DFT results

Calculations on a freestanding sheet of Bi₂Te₂Se (biaxial in-plane strain ε = -0.8%) with WC yield a me* of 0.09 m0.
Calculations on orthorhombic lutetium tantalate (LuTaO₄) (space group #44) with DFT (PBEsol) yield a ΔE relative to the Cmmm configuration of 21.54 meV per atom.
Calculations on WMo3S4Se4 (space group P3m1) (+2% biaxial strain in the (0001) plane) with r2SCAN+D3(BJ) yield an a-axis lattice constant of 3.299 Å, a c of 25.15 Å, a mass per unit volume of 6.415 g/cm³, a mean nearest-neighbor separation of 2.471 Å, a shortest bond length from Mo to its first coordination sphere of 2.424 Å and a distance from molybdenum to the furthest atom in its first coordination sphere of 2.534 Å.
Calculations on CrTi2VC4 (space group C2/m) with DFT (r2SCAN) yield a mean atomic volume of 9 Å³/atom.
Calculations on tetragonal Mn₃PtO (space group #115) (lattice parameters set to Mn₃PtN values) with DFT (PBEsol) yield a DOS near EF (about ±0.4 eV) of 1.015 states/eV per atom and a largest local magnetic moment (spin contribution) of 2.930 μB.
With DFT (PBEsol), we obtain for hexagonal LaY (space group #194) (at 4 GPa) a DOS near EF (about ±0.2 eV) of 1.226 states/eV per atom and a ΔH relative to P6̄m2 of -5.13 meV per atom.
Calculations on tetragonal Ge₂CO₂ (space group #119) (biaxial ε∥ = -2%, (001) plane) with PBE+D3(BJ) yield a strain energy per atom of 8.811 meV per atom and a mean in-plane stress (negative in compression) of -5.817 GPa.
With DFT (PBEsol), we obtain for monoclinic ZrVMo₂ (space group #10) an average Zr-site bond length (14 nearest neighbors) of 2.948 Å.
Calculations on tetragonal Re₆PbGeC₂ (space group #123) with MS2 yield a computed E_gap of 0.0 eV.
Calculations on ilmenite-type manganese metastannate with TASK yield a net magnetic moment μ of 0.0 μB/atom.
Calculations on zincblende magnesium telluride with CHGNet 0.3.0+D3(BJ) (machine-learned potential) (remark: without LO-TO splitting) yield an ω_max(Γ) of 163 cm-1. As measured, MgTe (phase not stated) has a zone-centre TO phonon of 235 cm⁻¹ (300 K, Raman spectroscopy).
With DFT (PBEsol), we obtain for β-TaNO (space group #14) a mass per unit volume of 11.02 g/cm³, a mean nearest-neighbor separation of 2.023 Å, an a-axis lattice constant of 4.958 Å, a unit-cell parameter b of 5.028 Å, a c of 5.178 Å and a conventional unit cell angle β of 99.82 °. When it is measured, a = 4.967, b = 5.035, c = 5.183 Å (baddeleyite (monoclinic), 300 K, powder XRD, on the paper's own axes).
With r2SCAN+rVV10, we obtain for Ge3Si3N8 (space group C2) a me* of 0.37 m0.
With GLLB-SC, we obtain for ZnSiN2 (space group R3m) a hole eff. mass (directional harmonic avg.) of 0.519 m0.
Calculations on monoclinic WMoGe₂Si₂ (space group #8) (biaxial ε∥ = +2.4%, (010) plane) with SCAN yield a DOS near EF (about ±0.2 eV) of 0.139 states/eV per atom, a strain energy per atom of 22.61 meV per atom and a mean in-plane stress (negative in compression) of 10.30 GPa.
With CHGNet 0.3.0 (machine-learned potential), we obtain for orthorhombic alumina (Al₂O₃) (space group #33) a mean atomic volume of 9 Å³/atom. As measured, it has a volume of 8.97 Å³/atom (diffraction).
Calculations on westerveldite (iron arsenide) (biaxial ε∥ = -2.4%, (010) plane) with DFT (PBE) yield a distance from iron to the furthest atom in its first coordination sphere of 2.452 Å and a (010) out-of-plane strain of 2.463 %.
Calculations on monoclinic Sn₃Sb₂Te₆ (space group #12) (biaxial ε∥ = +0.5%, (010) plane) with DFT (PBEsol) yield an a-axis lattice constant of 13.79 Å, a unit-cell parameter b of 6.167 Å, a c of 8.671 Å, a mass per unit volume of 6.454 g/cm³, a mean nearest-neighbor separation of 3.048 Å and a shortest bond length from Te to its first coordination sphere of 3.002 Å.
Calculations on BiSbS3 (space group Cm) with HSE06@PBE yield a computed E_gap of 1.2 eV.
With LAK, we obtain for a freestanding sheet of molybdenum diselenide (MoSe₂) an average in-plane Young's modulus of the sheet of 103.0 N/m.
Calculations on monoclinic Sn₂GeSi₅ (space group #6) (+4.5% (100) biaxial strain, out-of-plane dimension fixed) with DFT (LDA) yield a computed E_gap of 0.0 eV.
Calculations on orthorhombic Sn₂AsBr (space group #31) (biaxial ε∥ = +1%, (010) plane) with rev-vdW-DF2 yield a mean atomic volume of 30 Å³/atom.
Calculations on monoclinic HfW₂NbO₈ (space group #10) with DFT (PBEsol) yield a ΔHf of -2.4 eV per atom.
Calculations on layered lithium cobalt oxide (space group #166) (-1.5% (112̄0) biaxial strain, out-of-plane dimension fixed) with GLLB-SC yield a computed E_gap of 2.6 eV.